PBE+U run on BFeO4Sr (Ccc2, no. 37) finished: atomic volume = 15.6 Å^3/atom
PBEsol run on GaInP2 (P3m1, no. 156) finished: atomic volume = 22.7 Å^3/atom
RPBE run on O3SnZr (Pm-3m, no. 221) finished: ν_VRH = 0.290, polycrystalline longitudinal sound velocity = 6.483 km/s, polycrystalline transverse sound velocity = 3.524 km/s, Θ_D (elastic) = 476.5 K
Stillinger-Weber (force field) run on Cd2S3Zn (P3m1, no. 156) finished: modulus of rigidity (Hill average) = 40.11 GPa, VRH Young's modulus = 101.8 GPa, elastic tensor component C11 = 133.5 GPa, elastic tensor component C12 = 45.36 GPa, elastic tensor component C13 = 42.74 GPa, elastic tensor component C33 = 133.5 GPa
r²SCAN run on Al2B4N5P (P3m1, no. 156) (remark: doubtful: the k-mesh, or the interpolation on it, may be too coarse) finished: density of states within about 0.4 eV of the Fermi energy = 0.157 states/eV per atom
PBE run on CdO6W2Zn (R3, no. 146) (remark: doubtful: it includes the strain energy of another functional's geometry) finished: formation energy per atom = -1.50 eV/atom
PET-OMat-S (machine-learned potential) run on TiNi2Al (Fm-3m) finished: modulus of rigidity (Hill average) = 61.07 GPa, VRH Young's modulus = 162.9 GPa, elastic tensor component C11 = 204.9 GPa, elastic tensor component C12 = 142.9 GPa, elastic tensor component C44 = 95.92 GPa, ν_VRH = 0.334; vs lab value: TiNi2Al (phase not stated): Young's modulus 262.3 GPa (reaction phase in brazed joint, nanoindentation)
r²SCAN run on LiO2Sc (P63/mmc, no. 194) finished: softest optical mode frequency at q = 0 (negative if unstable) = -130.9 cm⁻¹
PBEsol run on As2GaIn3P2 (Amm2, no. 38), 1 GPa finished: atomic volume = 25.0 Å^3/atom
PBEsol run on BInN2 (P3m1, no. 156), lattice parameters set to GaBN2 values finished: softest optical mode frequency at q = 0 (negative if unstable) = 149.0 cm⁻¹
PBE run on KSbSe2 (P2/c, no. 13), biaxially strained by -1.5% in the (100) plane finished: a = 6.702 Å, lattice constant b = 6.531 Å, cell parameter along the c axis = 13.34 Å, ρ = 3.896 g/cm^3, mean nearest-neighbour (NN) spacing = 2.766 Å, minimum first-shell distance around Sb = 2.600 Å
SevenNet-l3i5 (machine-learned potential) run on PdSn4 (Ccce, no. 68), -1% strain applied along the [001] axis finished: atomic volume = 24.8 Å^3/atom; vs lab value: unstrained PdSn4 (Ccce): volume 23.55 Å³/atom (diffraction)
CHGNet 0.3.0 (machine-learned potential) run on anatase O2Ti, biaxially strained by -1.6% in the (100) plane finished: atomic volume = 11.5 Å^3/atom; vs lab value: unstrained O2Ti (I41/amd): volume 11.35 Å³/atom (298 K, diffraction)
GFN1-xTB (tight binding) run on S2Zr (P42/nmc, no. 137) finished: atomic volume = 21.0 Å^3/atom
rev-vdW-DF2 run on Ge2Sc2Te5 (P-3m1, no. 164), -1% strain applied along the [1-100] axis finished: atomic volume = 28.4 Å^3/atom
LDA run on wurtzite AlAs (P63mc), +3% shear strain between [0001] and [11-20] finished: softest optical mode frequency at q = 0 (negative if unstable) = 67.70 cm⁻¹, ε_∞ (isotropic average) = 9.504; vs lab value: unstrained AlAs (F-43m): electronic permittivity 8.16
PBEsol run on S2SeZn3 (P3m1, no. 156), biaxially strained by +2.4% in the (11-20) plane finished: effective mass of electrons = 0.12 m₀
PBE run on BiGeSbTe4, freestanding sheet, both in-plane lattice constants changed by +2% (remark: doubtful) finished: EA = 4.62 eV
LDA run on Sc2InBiO6 (Cm) finished: computed VBM–CBM gap = 2.10 eV
r²SCAN run on C6Hf5Nb (C2/m, no. 12), biaxially strained by -2% in the (001) plane finished: density of states within about 0.4 eV of the Fermi energy = 0.162 states/eV per atom, average of the two in-plane principal stresses (tension taken as positive) = -12.87 GPa
HSE06 run on Cl2Co (P-3m1, no. 164) finished: net magnetization = 1.00 μ_B/atom
PBE run on Ge2NiPt3Si2 (Pm, no. 6) finished: a = 5.629 Å, lattice constant b = 3.609 Å, cell parameter along the c axis = 6.053 Å, ρ = 11.42 g/cm^3, mean nearest-neighbour (NN) spacing = 2.412 Å, conventional unit-cell parameter β = 90.12 degrees
SevenNet-0+D3(BJ) (machine-learned potential) run on KScSn2O6 (Amm2) finished: modulus of rigidity (Hill average) = 56.37 GPa, VRH Young's modulus = 146.2 GPa, ν_VRH = 0.297, polycrystalline longitudinal sound velocity = 6.160 km/s, polycrystalline transverse sound velocity = 3.311 km/s, Θ_D (elastic) = 462.4 K
HSE06 run on Te8Ti3W (P-6m2, no. 187) finished: computed VBM–CBM gap = 0.17 eV
PET-OMat-S+D3(BJ) (machine-learned potential) run on gamma-InSe (R3m), +2% uniaxial strain along [0001] finished: softest optical mode frequency at q = 0 (negative if unstable) = 35.31 cm⁻¹
SevenNet-0 (machine-learned potential) run on GeSi (Imm2, no. 44) finished: modulus of rigidity (Hill average) = 32.79 GPa, VRH Young's modulus = 85.03 GPa, ν_VRH = 0.297, empirical-model Hv = 4.951 GPa, polycrystalline longitudinal sound velocity = 5.443 km/s, polycrystalline transverse sound velocity = 2.926 km/s
PBE+D3(BJ) run on TiMoSe2Te2 (P-6m2), +0.8% biaxial strain in the (0001) plane finished: a = 3.436 Å, cell parameter along the c axis = 13.25 Å, ρ = 6.826 g/cm^3, mean nearest-neighbour (NN) spacing = 2.651 Å, minimum first-shell distance around Ti = 2.739 Å, distance from titanium to the furthest atom in its first coordination sphere = 2.739 Å
PBEsol run on O6TiY3 (P-62m, no. 189), biaxially strained by +2% in the (0001) plane finished: net magnetization = 0.08 μ_B/atom
revPBE run on Co2Fe3Ni (P4/mmm, no. 123) finished: density of states within about 0.2 eV of the Fermi energy = 1.006 states/eV per atom, spin polarization around the Fermi energy = -71.21 %, maximum local spin moment = 2.806 Bohr magnetons
PBE run on Ba2FeNbO6 (Amm2, no. 38) finished: formation energy per atom = -2.53 eV/atom
GFN1-xTB (tight binding) run on AsGaInP (P3m1, no. 156), 3 GPa finished: softest optical mode frequency at q = 0 (negative if unstable) = 27.60 cm⁻¹
PBE run on AlIn5P6 (P-4m2, no. 115), +2.4% axial strain along [001] at fixed cross-section finished: mean nearest-neighbour (NN) spacing = 2.554 Å, minimum first-shell distance around In = 2.589 Å, distance from indium to the furthest atom in its first coordination sphere = 2.599 Å